GGA-PBEsol gives BaO$_3$Pu [Pm-3m] an average volume per atom of 16 Å^3/atom. When BaO3Pu (Pnma) is measured, the volume is 16.84 Å³/atom (diffraction). PET-OMat-S (machine-learned potential) predicts that Ag$_3$Co$_3$CuNi [P-4m2] has an average volume per atom of 14 Å^3/atom. HSE predicts that Al$_2$O$_7$Ti$_2$ [C2/c] (at 3 GPa) has a calculated E$_g$ of 5.2 eV. HSE12 predicts that Ag$_3$AuSr$_4$ [Pmm2] has an electronic DOS in a window of about ±0.2 eV centered on the Fermi energy of 0.420 states/eV per atom. GGA-PBEsol gives BaO$_6$PbTi$_2$ [Amm2] (at 20 GPa) a calculated E$_g$ of 1.8 eV. GW (G₀W₀@HSE06) gives GeBiSe3 [R-3] a calculated direct band gap of 1.306 eV. r²SCAN gives cotunnite-type CdF$_2$ (in the unit cell of CaF$_2$) an isotropic shear modulus μ (Hill approximation) of 26.48 GPa, an isotropic Young's modulus in the Voigt–Reuss–Hill (VRH) scheme of 71.94 GPa, a ν$_{VRH}$ of 0.359, a v$_L$ (polycrystal) of 4.218 km s⁻¹, an aggregate shear-wave velocity V$_S$ of 1.980 km s⁻¹ and a θ$_D$ from the mean sound velocity of 287.3 K. Experimentally, unstrained CdF2 (Fm-3m) has a shear modulus of 33 GPa. Experimentally, unstrained CdF2 (fluorite, Fm-3m) has a Poisson's ratio of 0.36 (295 K, Hill average of single-crystal constants, ultrasonic pulse), a longitudinal speed of sound of 4.829 km/s (295 K, Hill average of single-crystal constants, ultrasonic pulse), a transverse speed of sound of 2.26 km/s (295 K, Hill average of single-crystal constants, ultrasonic pulse) and a Debye temperature of 328.5 K (calorimetric). r²SCAN predicts that BCo [I4$_1$/amd] (biaxial ε$_∥$ = -1%, (001) plane) has a unit-cell parameter a of 2.900 Å, a lattice parameter c of 14.36 Å, a theoretical density of 7.669 g/cm³, a ⟨d$_{NN}$⟩ of 1.925 Å, a minimum first-shell coordination distance d$_{min}$ of B of 1.798 Å and a maximum first-shell B–neighbour separation r$_{max}$ of 1.798 Å. In the lab, unstrained BCo (orthorhombic, Pnma) shows a density of 7.32 g/cm³. v2-sregTM gives AlCuO$_3$Zn [P3m1] an electronic DOS in a window of about ±0.2 eV centered on the Fermi energy of 0.406 states/eV per atom. PET-OMat-S+D3(BJ) (machine-learned potential) gives AlAs$_6$Ga$_6$Sb [R3m] (biaxial ε$_∥$ = +3%, (11-20) plane) an E(ε) − E(0) of 17.49 meV/atom and a mean biaxial stress (tension positive) of 3.789 GPa. HSEsol gives HfRhIn5 [P4/mmm] a calculated E$_g$ of 0.0 eV. GGA-PBEsol predicts that As$_3$Ge$_2$Hg$_2$P [C2] has an average volume per atom of 24 Å^3/atom. EV93 gives As$_2$Au$_2$BaCd [P-3m1] an electronic DOS in a window of about ±0.2 eV centered on the Fermi energy of 0.257 states/eV per atom. r²SCAN gives Hf3Co4Ge4 [Immm] an average volume per atom of 14 Å^3/atom. HSE gives Pd$_3$Sb$_2$Sn$_3$ [R-3m] an electronic DOS in a window of about ±0.2 eV centered on the Fermi energy of 0.372 states/eV per atom. HISS predicts that Cs$_2$F$_4$Mn [I4/mmm] (remark: not the ground state) has a calculated E$_g$ of 5.5 eV.